Calculated properties

Within MACE-MPA-0 (machine-learned potential), MgHg4S5 [P3m1] (-3% [1-100] uniaxial strain) is found to have a mean atomic volume of 26.1 Å^3/atom. Within MACE-MPA-0 (machine-learned potential), MoWCo4Ni2 [Cmmm] (-1.2% biaxial strain in the (010) plane) is found to have a mean atomic volume of 11.5 Å^3/atom. MgHgS2 [P3m1] was studied in PBEsol, where its mean atomic volume equals 24.0 Å^3/atom. Within PBEsol, LuCuBi2 [P4/nmm] is found to have a mean atomic volume of 23.1 Å^3/atom. PtCu5Al4 [P3m1] (-3.6% (0001) biaxial strain) was studied in EAM (force field), where its mean atomic volume equals 13.3 Å^3/atom. GeSiC2 [P3m1] was studied in PBEsol, where its mean atomic volume equals 11.4 Å^3/atom. NaLi2AgI4 [Ama2] was studied in HSE06, where its mean atomic volume equals 36.4 Å^3/atom. KPuCO5 [P6_3/mmc] was studied in MACE-MPA-0 (machine-learned potential), where its mean atomic volume equals 15.5 Å^3/atom. In the lab, KPuCO5 (P63/mmc) shows a volume of 13.78 Å³/atom (diffraction). WAl8 [I4/mmm] (+2% (001) biaxial strain) was studied in r2SCAN+rVV10, where its mean atomic volume equals 15.8 Å^3/atom. RePd5 [Cmmm] (-2.4% biaxial strain in the (001) plane) was studied in HSE06, where its mean atomic volume equals 14.3 Å^3/atom. Within SevenNet-l3i5 (machine-learned potential), SrBiFeNbO6 [R3] (-1.5% (0001) biaxial strain) is found to have a mean atomic volume of 13.6 Å^3/atom. c-Zr3N4 [I-43d] was studied in SevenNet-l3i5 (machine-learned potential), where its mean atomic volume equals 11.3 Å^3/atom. Experiment gives it a volume of 10.94 Å³/atom (diffraction).